Simulation summary

formula  symmetry  system  measured  theory  remark  result
MoSeTe  R3m, No. 160  -  -  LDA  -  electron effective mass 0.53 m_0
HfZrW2N4  P-3m1  1 + 1 superlattice  -  PBE  -  electronic density of states near the Fermi level (within about 0.4 eV) 0.316 states/eV per atom
Cl4Zr  P2/c, No. 13  -  -  r²SCAN+D3(BJ)  doubtful  electron effective mass 3.14 m_0
zircon-type BNbO4  -  -  density = 5.27 g/cm³ (zircon type, X-ray density), a = 6.214, c = 5.476 Å (diffraction)  PBEsol  -  mass density 5.255 g/cm3; average nearest-neighbour interatomic distance 1.564 Å; lattice parameter a 6.225 Å; lattice constant c 5.471 Å; average distance d_avg from Nb to the 8 nearest atoms 2.068 Å
WMoSe4  P-6m2  -  -  GFN1-xTB (tight binding)  -  volume per atom 19 Å³/atom
Sb  P6/mmm, No. 191  -  -  PBEsol  -  electronic density of states near the Fermi level (within about 0.4 eV) 0.552 states/eV per atom
Sb2SeTe2  -  nanosheet, bilayer, one layer rotated by 180°, Te directly above Sb  -  PBEsol+D3(BJ)  doubtful  IP 5.2 eV
CoNiPt  Imm2, No. 44  -  -  EAM (force field)  -  volume per atom 12 Å³/atom
CdInAlS4  -  sheet  -  RPBE+D3  doubtful  IP 5.1 eV
TaWSe2S2  P3m1  4 + 4 superlattice  -  rev-vdW-DF2  doubtful  electronic density of states near the Fermi level (within about 0.4 eV) 0.371 states/eV per atom
S2Sn  -  nanosheet, parallel-stacked bilayer, S on top of Sn  -  r²SCAN+D3(BJ)  -  bilayer binding energy 0.257 J/m^2
CN3Zr4  C2/m, No. 12  -  -  r²SCAN  -  average distance d_avg from Zr to the 6 nearest atoms 2.310 Å
S2Zr  -  nanosheet, bilayer, 0° twist, S over deeper-lying S  -  LDA  -  calculated Eg 0.8 eV
PtPdSiGe  Pmc21  1 + 1 superlattice  -  PBE  -  average distance d_avg from Ge to the 8 nearest atoms 2.673 Å
CoNiPd  P3m1, No. 156  -  -  EAM (force field)  -  compression modulus 160 GPa
BiSbS3  -  sheet, two layers, parallel, S over S  -  LDA  -  calculated Eg 0.7 eV